First-principles data

We ran HSE on RbCuMnTe2 in I-4m2 (uniaxial [001] strain of +1.2%) and found that its mean transverse strain ε_trans is -0.226 %.
When ordered CdS0.25Se0.75 in Cmmm is calculated with HSE, the calculated Eg is 0.46 eV.
When LaMoAl4 in Pmma is calculated with GGA-PBEsol, the average volume per atom is 19.4 Å³/atom.
When Ag9Cu in C2/m is calculated with MS-PBEl (remark: doubtful: it includes the strain energy of another functional's geometry), the formation enthalpy is 0.03 eV atom⁻¹.
We ran r²SCAN on InAl5P2As4 in P3m1 and found that its formation enthalpy is -0.60 eV atom⁻¹.
When Na2LiRhH6 in P-3m1 is calculated with r2SCANh, the calculated Eg is 3.96 eV.
We ran r²SCAN on PtPdSb4 in Fd-3m and found that its calculated Eg is 0.00 eV.
When CaAgZnSi2 in I-4m2 is calculated with MACE-MPA-0 (machine-learned potential), the average volume per atom is 18.7 Å³/atom.
We ran HSE03 on Zr3W2 in I4/mmm and found that its calculated Eg is 0.00 eV.
We ran r2SCANh on S in Pnnm (+1.5% biaxial strain in the (001) plane) and found that its calculated Eg^dir is 3.269 eV.
We ran LDA on MnCo2PdNi4 in Pmmm (remark: doubtful) and found that its formation enthalpy is 0.06 eV atom⁻¹.
When Mg4IrPtAl2 in P-6m2 (biaxial ε∥ = +1%, (0001) plane) is calculated with r²SCAN, the average volume per atom is 17.7 Å³/atom.
We ran GGA-PBEsol on Ba2GaO3Br in P4/nmm and found that its average volume per atom is 18.3 Å³/atom.
When ZrCu4Zn in F-43m is calculated with r2SCAN-L, the formation enthalpy is -0.15 eV atom⁻¹.
We ran r²SCAN on Pb3Ge5Se2Te6 in Cm (uniaxial [100] strain of -1%) (remark: doubtful) and found that its harmonic average of the effective mass of holes over crystal directions is 0.288 m0.
We ran r²SCAN on gadolinium disilicate in C2/m and found that its formation enthalpy is -3.48 eV atom⁻¹.
When C4H6I2N2Zn in Cmcm (P = 8 GPa) is calculated with HSE06+D3(BJ) (remark: doubtful), the harmonic average of the effective mass of holes over crystal directions is 0.561 m0.
When Sc3SbIn2F14 in Imm2 (P = 10 GPa) is calculated with GGA-PBEsol, the average volume per atom is 13.5 Å³/atom.
When α-pentatantalum trisilicide is calculated with r²SCAN, the average volume per atom is 15.8 Å³/atom. Measurements on Ta5Si3 (I4/mcm) find a volume of 15.76 Å³/atom (diffraction).
We ran LDA on Pb4CdTe5 in C2/m (in the Pb4ZnTe5 lattice) and found that its calculated Eg is 0.20 eV.
When C16H6Cl2N4 in P21/c (at 1 GPa) is calculated with r2SCAN+D3(BJ) (remark: doubtful: the cell may not be fully relaxed), the harmonic average of the effective mass of holes over crystal directions is 2.478 m0.
When MgTiN2 in P3m1 is calculated with r²SCAN, the theoretical density is 3.819 g/cm^3, the average nearest-neighbour interatomic distance is 2.021 angstrom, the a is 3.079 angstrom, the length of lattice vector c is 5.307 angstrom and the average Mg-site bond length (4 nearest neighbors) is 2.059 angstrom.
We ran HSE on K2TeBr4I2 in C2/m (biaxial ε∥ = -1%, (010) plane) and found that its average volume per atom is 38.9 Å³/atom.
We ran MEAM (force field) on Mn3Ni in I4/mmm and found that its min. optical phonon freq. at Γ (imag. as negative) is 115.1 cm^-1.
We ran r2SCAN+D3(BJ) on ZrTiVS6 in Cm and found that its average volume per atom is 19.9 Å³/atom.
When TiCoNi2Ge2 in P4mm (in the TiPdNi2Ge2 lattice) is calculated with PET-OMat-S (machine-learned potential), the shear modulus (VRH average) is 34.32 GPa, the Hill Young's modulus EH is 93.78 GPa, the C11 is 142.3 GPa, the C12 is 103.3 GPa, the C13 is 94.31 GPa and the C33 is 190.9 GPa.
We ran GAM on SnO2 in I-42d and found that its shear modulus (VRH average) is 7.58 GPa, its Hill Young's modulus EH is 19.85 GPa, its C11 is 35.15 GPa, its C12 is 3.10 GPa and its C13 is 14.83 GPa. In experiments on SnO2 (P42/mnm), the shear modulus is 101.8 GPa (single crystal, average of measured elastic constants) and the Young's modulus is 236 GPa (298 K).
When C12H12N2Te2 in P-1 (at 2 GPa) is calculated with r2SCAN+D3(BJ), the average volume per atom is 10.0 Å³/atom. As measured, C12H12N2Te2 (P-1) at ambient pressure has a volume of 11.63 Å³/atom (93 K, diffraction).
When NiIn5 in I4/mcm is calculated with r²SCAN, the formation enthalpy is -0.06 eV atom⁻¹.
We ran r²SCAN on Mn2ZrCSi in Cmcm (FM state) (remark: doubtful) and found that its unit-cell edge length b is 10.60 angstrom.
When magnesium fluorozirconate in P4/mmm (biaxial ε∥ = +1.6%, (001) plane) is calculated with PBE0, the calculated Eg^dir is 3.053 eV, the energy difference ΔE with respect to the unstrained lattice is 6.411 meV/atom and the average in-plane stress (σxx + σyy)/2 (tensile > 0) is 3.660 GPa.
We ran GFN1-xTB (tight binding) on GaAl2P3 in Cc (+1% uniaxial strain along [100]) and found that its average volume per atom is 21.9 Å³/atom.